First-principles data

Q: What does MACE-MPA-0 (machine-learned potential) give for NbAlPb₂O₆ (space group P4/mmm)?
A: The Voigt–Reuss–Hill shear modulus is 91.25 GPa, the E_Hill is 231.4 GPa, the single-crystal elastic constant C11 is 293.7 GPa, the single-crystal elastic constant C12 is 104.6 GPa, the single-crystal elastic constant C13 is 113.7 GPa and the single-crystal elastic constant C33 is 247.8 GPa.

Q: What does SevenNet-l3i5 (machine-learned potential) give for CoRu (space group R-3m) (+5.4% [11-20]/[1-100] shear strain) (remark: not the ground state)?
A: The E_strained − E_unstrained is 10.93 meV/atom and the shearing stress (τ) is 5.153 GPa.

Q: What does HSE06 give for PtLi₂H₄ (space group I4/mmm)?
A: The calculated VBM–CBM gap is 2.88 eV.

Q: What does vdW-DF give for Mo₂Nb₂CO₃ (space group P3m1)?
A: The ΔEf is -1.09 eV per atom.

Task: estimate the PW91 result for 2H-GaSb (under uniaxial strain of -1.5% in the [11-20] direction).
Answer: calculated VBM–CBM gap 0.00 eV
Experimentally, GaSb (P63mc) has a band gap of 0.84 eV (nanostructure, monochromated valence EELS onset).

Task: estimate the rigid-ion Morse (force field) result for TiSiO₄ (space group P2).
Answer: volume 15.5 Å3/atom

Q: What does PBE0@PBE give for CdZn3S4 (space group P3m1) (+3% biaxial strain in the (0001) plane)?
A: The calculated minimum direct band gap is 3.304 eV.
Experiment gives Cd0.25Zn0.75S (alloy, P63mc) a band gap of 3.2 eV (film, optical absorption).

Task: estimate the HSE06 result for SbOBr3 (space group C2/m).
Answer: calculated minimum direct band gap 0.913 eV

Q: What does GLLB-SC give for MoWS4 (space group P-6m2) (+0.8% biaxial strain in the (0001) plane)?
A: The conduction-band effective mass is 0.66 m_e.

Q: What does PBEsol give for InB3N2P2 (space group Amm2)?
A: The electronic density of states near the Fermi level (within about 0.2 eV) is 0.135 states/eV per atom.

Task: estimate the GFN1-xTB (tight binding) result for TiO₂ (anatase) (under uniaxial strain of -2.25% in the [001] direction).
Answer: calculated VBM–CBM gap 1.72 eV
Experiment gives unstrained TiO2 (anatase, I41/amd) a band gap of 3.2 eV.

Task: estimate the PBEsol result for FeSnGe (space group Ima2) (AFM stacking of FM (001) layers).
Answer: volume 16.1 Å3/atom

Q: What does SevenNet-l3i5 (machine-learned potential) give for CoNiAu2Sn4 (space group C2/m)?
A: The ΔEf is -0.19 eV per atom.

Q: What does GFN1-xTB (tight binding) give for AlIn₂P₂As (space group P3m1)?
A: The minimum optical phonon frequency ω_min at the Γ point (imaginary modes negative) is 30.26 1/cm.

Task: estimate the PBEsol result for MoNb (space group Cmm2) (-0.5% (001) biaxial strain).
Answer: volume 16.2 Å3/atom

Task: estimate the r2SCAN result for Hf₂CaPbO₆ (space group P4/mmm) (remark: doubtful: it includes the strain energy of another functional's geometry).
Answer: ΔEf -3.22 eV per atom